HSE06 gives Li2CdSnSe4 in Pmn2_1 a calculated band gap of 2.31 eV. Experimentally, Li2CdSnSe4 (Pna21) has a band gap of 2.2 eV (powder, diffuse reflectance).

HSE06 predicts that Mn2TeO6 in P4_2/mnm has a calculated band gap of 2.37 eV.

r²SCAN gives Y4IrAg in F-43m a calculated band gap of 0.00 eV.

PBEsol predicts that Y4Sb3Te in Pmmm has a calculated band gap of 0.00 eV.

r²SCAN gives Y5Sc4Ga4 in I4/m a calculated band gap of 0.00 eV.

HSE06 gives ordered PtSe0.25S0.75 in P-4m2 a calculated band gap of 1.58 eV.

r²SCAN predicts that CaZrMn4Si4 in P4/mmm has a calculated band gap of 0.00 eV.

HSE06 predicts that PbS3 in P21/m has a calculated band gap of 1.15 eV.

HSE06 predicts that NaHgBr3 in Pnma has a calculated band gap of 3.26 eV.

r²SCAN predicts that Sm2Mn2Fe15 in R-3m (remark: 4f levels left out) has a calculated band gap of 0.00 eV.

r²SCAN gives hcp cadmium metal a calculated band gap of 0.00 eV. As measured, it has a band gap of 0 eV (a metal, no gap).

HSE06+D3 predicts that 1T-hafnium disulphide has a calculated band gap of 1.59 eV. When HfS2 (P-3m1) is measured, the band gap is 1.96 eV.

HSE06 predicts that CuInSeS in I2_12_12_1 has a calculated band gap of 0.98 eV. Measurements on CuInSeS (alloy, I-42d) find a band gap of 1.2 eV.

HSE06 gives Sr2LuPaO6 in P2_1/c a calculated band gap of 5.36 eV.

HSE06 predicts that defect chalcopyrite HgIn2Te4 in I-4 has a calculated band gap of 1.30 eV. When it is measured, the band gap is 0.86 eV.

TASK gives ZrSnO4 in Cmmm a calculated band gap of 3.67 eV.

r²SCAN+rVV10 predicts that LaTb2Se4 in Cmcm (remark: 4f levels left out) has a calculated band gap of 0.00 eV.

HSE06 predicts that Ca2In2S5 in P-3m1 has a calculated band gap of 1.66 eV.

HSE06 gives Mn2SiO4 in R-3 a calculated band gap of 4.02 eV.

GW (G₀W₀@r²SCAN) gives Dy2CF2 in P-3m1 (start: r²SCAN) (remark: 4f levels left out) a calculated band gap of 2.19 eV.

HSE06 gives rhombohedral praseodymium orthoaluminate (remark: 4f levels left out) a calculated band gap of 5.45 eV.

HSE06 predicts that aluminum trichloride (AlCl3) in C2/m has a calculated band gap of 6.62 eV.

DD-r²SCANH with spin-orbit coupling gives GaAlAsP in R3m a calculated band gap of 2.02 eV.

an optimally tuned hybrid with spin-orbit coupling predicts that ordered InAs0.25P0.75 in Amm2 has a calculated band gap of 0.97 eV.

r²SCAN gives Aurivillius-phase SBT in Cmc2_1 a calculated band gap of 2.95 eV. In the lab, it shows a band gap of 3.94 eV (photoconductivity).

HSE06 gives titania(B) a calculated band gap of 4.38 eV. In experiments on it, the band gap is 3.0 eV (TiO2 (B), n-type).

PBEsol gives CaAl2Ge2 in P-3m1 a calculated band gap of 0.00 eV.

HSE06 predicts that In5Se5Br in Pmn2_1 has a calculated band gap of 1.20 eV.

r²SCANh gives SrPd3O6 in Cmmm a calculated band gap of 0.77 eV.

r²SCAN+rVV10 gives Fe7Al3 in C2/m a calculated band gap of 0.00 eV.

TASK predicts that Sr2In2S5 in P-3m1 has a calculated band gap of 1.69 eV.

HSE06 predicts that LaMg2ZnP3 in P63/mmc has a calculated band gap of 1.09 eV.